DFT results

1. tetragonal Pb2HfTiO6 in I4mm, under 2.5 GPa: PBEsol directional harmonic mean hole mass ⟨1/mh*⟩⁻¹ 0.490 m0
2. trigonal Sr3ZrTiRuO9 in P3m1, -1.6% [0001] uniaxial strain: PBEsol net spin moment 0.13 μB per atom
3. Ni3PdSi4 in Pm: LDA mean density of states in a window of roughly ±0.2 eV centred on EF 0.285 states/eV per atom
4. TiTaWCo9 in P3m1, -2.4% uniaxial strain along [0001]: EAM (force field) elastic strain energy 6.160 meV atom⁻¹, uniaxial stress (tension positive) -6.585 GPa
5. NaBiS2 in R-3m, +1.6% biaxial strain in the (0001) plane: PBEsol cell length a 4.077 Å, cell parameter along the c axis 19.88 Å, theoretical density 5.153 g/cc, average nearest-neighbor distance ⟨dNN⟩ 2.856 Å, shortest center-to-vertex distance in the S coordination polyhedron 2.833 Å, maximum distance from S to its first-shell neighbors 2.926 Å
6. tetragonal InAl2 in I4/mmm, under 4 GPa: PET-OMat-S (machine-learned potential) (remark: without LO-TO splitting) highest-frequency Γ mode without LO–TO splitting 268 1/cm
7. monoclinic LiAlSbNbO6 in Pm: PBE (remark: doubtful: it includes the strain energy of another functional's geometry) formation enthalpy -2.25 eV per atom
8. tetragonal Ga2AlNAs2 in I-4m2: PET-MAD-S 1.6 (machine-learned potential) formation enthalpy -0.29 eV per atom
9. μ-phase Ta7Fe6, (0001) in-plane biaxial strain of +0.8%: PBEsol atomic volume 14.2 Å³ per atom
10. MnBi2Te4 in R-3m, -4.5% uniaxial strain along [11-20]: PBE+D3(BJ) atomic volume 29.9 Å³ per atom [lab value: unstrained MnBi2Te4 (R-3m): volume 31.69 Å³/atom (diffraction)]
11. Sc4In3N7 in R-3m, -2% biaxial strain in the (0001) plane: PBE atomic volume 11.7 Å³ per atom
12. trigonal Ag2W3O9 in P-3m1: PET-OMAD-S (machine-learned potential) bulk elastic modulus 235 GPa
13. orthorhombic Co5Pd3Ga2Ge2 in Pmm2, under 4.5 GPa: PBE net spin moment 0.28 μB per atom
14. orthorhombic VCuO4 in Imma, +2% [001] uniaxial strain: r²SCAN cell length a 5.605 Å, unit-cell parameter b 6.129 Å, cell parameter along the c axis 7.687 Å, theoretical density 4.490 g/cc, average nearest-neighbor distance ⟨dNN⟩ 1.756 Å, shortest center-to-vertex distance in the V coordination polyhedron 1.672 Å
15. trigonal CuAsPCl in P3m1: PBE+D3(BJ) (remark: doubtful) mean high-frequency relative permittivity 18.01, isotropically averaged refractive index n(λ → ∞) 4.244
16. monoclinic MgZnO2 in Cm, (001) in-plane biaxial strain of -1%: PBEsol (remark: doubtful) directional harmonic mean hole mass ⟨1/mh*⟩⁻¹ 0.908 m0